Simulation summary

Crystal	Space group	System	Method	Remark	Calculated band gap [eV]	lab value
Fe3Zr2Si (10-10) surface	P6_3/mmc	4.3 Å thick film	HSE06	-	0.00	-
Sn6Cu4AuCo (10-10) surface	P-3m1	3.5 Å thick film	r²SCAN	-	0.00	-
CaSnO3	R-3	(11-20) surface, 8.3 Å film	r²SCAN+rVV10	-	2.67	bulk CaSnO3 (R-3): band gap = 4.4 eV (powder, optical absorption)
La3In2	-	(010) film, about 7 Å thick, with Ga for the outermost In	HSE06	-	0.00	-
Sr2TeBr2	R-3m	2D slab, 2-layer	HSEsol+SOC	doubtful: the result may owe much to the strain of another method's geometry	3.39	-
Bi2Ca3NaH (100) surface	Immm	4.6 Å thick film	HSE06	-	1.40	-
Cr2V	I4/mmm	-	HSE06	-	0.00	-
Nb5SiAs2 (101) surface	I4/mcm	11.4 Å thick film	HSE06	-	0.00	-